{"formula": "AuNaClBr", "sg": "R3m", "xc": "MACE-MPA-0 (machine-learned potential)", "heat of formation [eV/atom]": -0.93}
{"formula": "Ti3ScN4", "sg": "Pm-3m", "xc": "LDA", "DOS within ~0.2 eV of E_F [states/eV per atom]": 0.386}
{"formula": "Cu3Ba2YO7", "sg": "Pmmm", "xc": "PBEsol", "heat of formation [eV/atom]": -1.94, "measured": "formation enthalpy = -2660 kJ/mol (solution calorimetry)"}
{"formula": "GaAl3N4", "sg": "Pm-3m", "case": "P = 8 GPa", "xc": "revPBE", "atomic volume [Å^3/atom]": 8.6}
{"formula": "SiGe3", "sg": "P3m1", "case": "+1.5% isotropic strain within the (0001) plane", "xc": "PBEsol", "atomic volume [Å^3/atom]": 22.7}
{"formula": "GeMo3C3Sn", "sg": "P3m1", "case": "P = 20 GPa", "xc": "r2SCAN", "DOS within ~0.2 eV of E_F [states/eV per atom]": 0.507}
{"formula": "Zn3CdS2Se2", "sg": "Cmm2", "case": "+2.4% isotropic strain within the (100) plane", "xc": "SevenNet-0+D3(BJ) (machine-learned potential)", "total energy per atom referenced to zero strain [meV per atom]": 8.287, "average of the two in-plane principal stresses (tension taken as positive) [GPa]": 2.435}
{"formula": "MoW2Ta2", "sg": "Fmm2", "case": "uniaxial strain ∥ [001]: -2.4%", "xc": "MACE-MPA-0 (machine-learned potential)", "atomic volume [Å^3/atom]": 16.7}
{"formula": "ZnCd4Se5", "sg": "I-4m2", "xc": "rSCAN", "direction-averaged hole mass m_h (harmonic mean) [m_e]": 0.237}
{"formula": "HfSnCu2O4", "sg": "Cm", "xc": "LDA", "heat of formation [eV/atom]": -1.75}
{"formula": "WRb2Cl6", "sg": "Fm-3m", "xc": "PET-OMat-S (machine-learned potential)", "K_0 [GPa]": 12}
{"formula": "InSbSe3", "case": "nanosheet", "xc": "PBEsol", "remark": "doubtful", "E_vac − E_VBM [eV]": 5.31}
{"formula": "VZrBa2S6", "sg": "P-3m1", "case": "+0.75% isotropic strain within the (11-20) plane", "xc": "PBE", "atomic volume [Å^3/atom]": 24.4}
{"formula": "ZrSiO4", "sg": "R-3m", "xc": "WC", "calculated E_g^dir [eV]": 4.249}
{"formula": "Ti2La3N3O4", "sg": "I-4m2", "case": "uniaxial strain ∥ [001]: -1.5%, transverse dimensions constant", "xc": "PBEsol", "m_e* [m_e]": 0.42}
{"formula": "TaScO4", "sg": "P-1", "xc": "LAK", "remark": "doubtful: it includes the strain energy of another functional's geometry", "heat of formation [eV/atom]": -3.54}
{"formula": "Ti2BiKO6", "sg": "I-42m", "xc": "r2SCAN", "remark": "doubtful", "direction-averaged hole mass m_h (harmonic mean) [m_e]": 1.487}
{"formula": "Pt5Mo", "sg": "Cm", "case": "under biaxial strain of +3% in the (001) plane, other dimensions fixed", "xc": "PBE", "DOS within ~0.2 eV of E_F [states/eV per atom]": 1.004}
{"formula": "Ta2Mo4CN5", "sg": "P3m1", "case": "-2% biaxial strain in the (0001) plane", "xc": "PBE", "DOS within ~0.4 eV of E_F [states/eV per atom]": 0.376, "total energy per atom referenced to zero strain [meV per atom]": 18.09, "average of the two in-plane principal stresses (tension taken as positive) [GPa]": -14.21}
{"formula": "PdPt3Ge2Si2", "sg": "Pm", "case": "cell parameters taken from Pt3NiGe2Si2", "xc": "SCAN", "calculated electronic band gap [eV]": 0.00}
{"formula": "Al2B3N3P2", "sg": "Cm", "case": "P = 5 GPa", "xc": "PBE", "m_e* [m_e]": 0.46}
{"formula": "ZnHgO2", "sg": "P3m1", "xc": "HSE06", "calculated electronic band gap [eV]": 0.41}
{"formula": "Cd2Cs2Cl3I3", "sg": "P-4m2", "xc": "PBE", "remark": "doubtful", "one-third of the trace of the high-frequency dielectric tensor": 4.501, "directionally averaged long-wavelength refractive index": 2.122}
{"formula": "W4Ag", "sg": "I4/m", "xc": "PBE", "heat of formation [eV/atom]": 0.48}
{"formula": "Fe2Mn", "sg": "C2/m", "case": "uniaxial strain ∥ [001]: -1.2%", "xc": "PBEsol", "distance from Mn to its farthest first-shell neighbor [angstrom]": 2.468, "average lateral strain [%]": 0.237}
{"formula": "Fe3Li3TeO8", "sg": "R-3m", "case": "uniaxial strain ∥ [0001]: +1.6%", "xc": "PBEsol", "a [angstrom]": 6.031, "lattice parameter c [angstrom]": 14.90, "calculated density [g/cm³]": 4.713, "average nearest-neighbor distance [angstrom]": 2.032, "minimum distance from Li to its nearest neighbors [angstrom]": 2.167, "distance from Li to its farthest first-shell neighbor [angstrom]": 2.226}
{"formula": "Pb3S2Se", "sg": "I4/mmm", "xc": "PET-OMAD-S (machine-learned potential)", "minimum optical phonon frequency ω_min at the Γ point (imaginary modes negative) [cm-1]": 25.29}
{"formula": "Ta2Nb", "sg": "P-3m1", "case": "cell parameters taken from NbMo2", "xc": "PBEsol", "DOS within ~0.2 eV of E_F [states/eV per atom]": 1.178, "average Fermi velocity [10⁵ m/s]": 5.470}
{"formula": "Pd2AgLi", "sg": "Fm-3m", "xc": "PBE", "remark": "doubtful", "DOS within ~0.2 eV of E_F [states/eV per atom]": 0.351}
{"formula": "Tl9Sb2AsS9", "sg": "P3m1", "case": "+3% isotropic strain within the (11-20) plane", "xc": "RPBE", "remark": "doubtful", "direction-averaged hole mass m_h (harmonic mean) [m_e]": 1.717}
{"formula": "diopside (MgCaSi2O6)", "case": "uniaxial strain ∥ [010]: +0.75%", "xc": "PET-OMat-S (machine-learned potential)", "atomic volume [Å^3/atom]": 11.5, "measured": "unstrained MgCaSi2O6 (C2/c): volume = 10.97 Å³/atom (diffraction)"}
{"formula": "RuW3", "sg": "P2/m", "xc": "PET-OMat-S (machine-learned potential)", "atomic volume [Å^3/atom]": 15.7}